First-principles data

## LaYAgZn (space group F-43m, cubic)
MACE-MPA-0 (machine-learned potential) results
E_form: -0.30 eV atom⁻¹

## YMnGe (space group P4/nmm)
PBEsol results
E_form: -0.57 eV atom⁻¹

## Co8B3C (space group C2/m, monoclinic)
PBEsol results
remark: doubtful: the cell's symmetry or starting geometry may have kept it from a lower structure
E_form: -0.05 eV atom⁻¹

## CdClI (space group P21/m)
LDA results
remark: doubtful: it includes the strain energy of another functional's geometry
E_form: -1.04 eV atom⁻¹

## ScAgAs2 (space group P4/nmm, tetragonal)
PET-OMat-S (machine-learned potential) results
E_form: -0.61 eV atom⁻¹

## Y2Cu2O5 (space group C2/m, monoclinic)
r2SCAN results
E_form: -2.42 eV atom⁻¹
measured: Y2Cu2O5 (Pna21): formation enthalpy = -2210 kJ/mol (powder, 298.15 K)

## CaLa2Ru (space group C2/m, monoclinic)
HSE06 results
remark: doubtful: it includes the strain energy of another functional's geometry
E_form: -0.24 eV atom⁻¹

## RhNi4 (space group I4/mmm)
MACE-MPA-0 (machine-learned potential) results
E_form: 0.03 eV atom⁻¹

## Sn2PtS4Se2 (space group Cm, monoclinic)
RPA@r²SCAN results
E_form: -0.51 eV atom⁻¹

## Pd2AuCu2 (space group C2/m, monoclinic)
PET-MAD-S 1.6 (machine-learned potential) results
E_form: -0.10 eV atom⁻¹

## AgF2 (space group Pbcn, orthorhombic)
PET-MAD-S 1.6 (machine-learned potential) results
E_form: -1.27 eV atom⁻¹
measured: AgF2 (Pbca): formation enthalpy = -360 kJ/mol (298 K)

## RbHgBr3 (space group C2/m, monoclinic)
MS0 results
remark: doubtful: it includes the strain energy of another functional's geometry
E_form: -1.14 eV atom⁻¹

## Hf3Se4Te2 (space group C2/m, monoclinic)
TM results
remark: doubtful: it includes the strain energy of another functional's geometry
E_form: -1.19 eV atom⁻¹

## Mg6ZrSc7 (space group Amm2, orthorhombic)
SOGGA11 results
E_form: -0.04 eV atom⁻¹

## Co3Pt5 (space group P4/mmm, tetragonal)
PBEsol results
E_form: -0.08 eV atom⁻¹

## Ta2Ni5 (space group Ibam, orthorhombic)
HSE06 results
remark: doubtful: it includes the strain energy of another functional's geometry
E_form: -0.18 eV atom⁻¹

## AuGa2 (space group Fm-3m, cubic)
PBEsol results
E_form: -0.28 eV atom⁻¹

## Ti2C (space group P-62m, hexagonal)
WC results
remark: doubtful: it includes the strain energy of another functional's geometry
E_form: -0.44 eV atom⁻¹

## Hf3Zr2C5 (space group I4/mmm, tetragonal)
SevenNet-0 (machine-learned potential) results
E_form: -0.94 eV atom⁻¹

## InAu5Sb2 (space group P21/m, monoclinic)
PET-OMAD-S (machine-learned potential) results
E_form: 0.01 eV atom⁻¹

## Co2IrNi3GeSi5 (space group Pmm2, orthorhombic)
SCAN+rVV10 results
remark: doubtful: it includes the strain energy of another functional's geometry
E_form: -0.37 eV atom⁻¹

## Y4Sc3 (space group I4/mmm, tetragonal)
r2SCAN results
remark: doubtful: it includes the strain energy of another functional's geometry
E_form: 0.10 eV atom⁻¹

## Zn5In2Te6Se2 (space group Cm)
PET-OMAD-S+D3(BJ) (machine-learned potential) results
E_form: -0.33 eV atom⁻¹

## K2TaBr4I2 (space group I4/mmm, tetragonal)
LDA results
E_form: -1.44 eV atom⁻¹

## ScZrP2 (space group R-3m)
r2SCAN results
E_form: -1.64 eV atom⁻¹

## Au3In5Sb (space group Imm2)
WC results
remark: doubtful: it includes the strain energy of another functional's geometry
E_form: -0.22 eV atom⁻¹

## MgCd2Y3Cu3 (space group Amm2, orthorhombic)
OFR2 results
E_form: -0.30 eV atom⁻¹

## MgHgO2 (space group C2/c, monoclinic)
rSCAN results
remark: doubtful: it includes the strain energy of another functional's geometry
E_form: -1.66 eV atom⁻¹

## Mg2GaAl3O8 (space group R3m, rhombohedral)
LAK results
remark: doubtful: it includes the strain energy of another functional's geometry
E_form: -3.08 eV atom⁻¹

## Zn3Se2Te (space group P63mc, hexagonal)
BEEF-vdW results
E_form: -0.61 eV atom⁻¹

## GeBi2Se4 (space group R-3m), sheet, 1 layer
rVV10 results
E_form: -0.29 eV atom⁻¹

## Fr2SbAs2 (space group C2/m, monoclinic)
PET-MAD-S 1.6 (machine-learned potential) results
E_form: -0.46 eV atom⁻¹